## RhPtLiF6 (P-31c, #163)
r2SCAN results
theoretical band gap: 1.66 eV

## BaF2 (P-6)
HSE06 results
theoretical band gap: 8.03 eV
measured: BaF2 (Fm-3m): band gap = 10.6 eV (probably a direct gap, at 298 K, by two-photon absorption)

## SnCs2O3 (Cmc2_1, #36)
r2SCAN+rVV10 results
theoretical band gap: 2.66 eV

## NbIrSr2O6 (P2_1/m, #11)
r2SCAN results
theoretical band gap: 0.94 eV

## Rb2NiF5 (P4/mmm)
HSE06 results
theoretical band gap: 3.71 eV

## Cs2MnF4 (I4/mmm)
r2SCANh results
theoretical band gap: 4.67 eV

## Pb2NaIO6 (Fm-3m, #225)
DD-r2SCANH with spin-orbit coupling results
theoretical band gap: 4.60 eV

## AlCaH5 (C2/c, #15)
HSE06 results
theoretical band gap: 4.10 eV

## CdCaB2O5 (Pc, #7)
HSE06 results
theoretical band gap: 4.94 eV

## Sn9Rb4 (I4mm, #107)
HSE06 results
theoretical band gap: 1.31 eV

## CdB2O4 (P2_1/c, #14)
HSE06 results
theoretical band gap: 5.16 eV

## Fe2YB2 (I4/mmm, #139), spin-unpolarized
r2SCAN results
theoretical band gap: 0.00 eV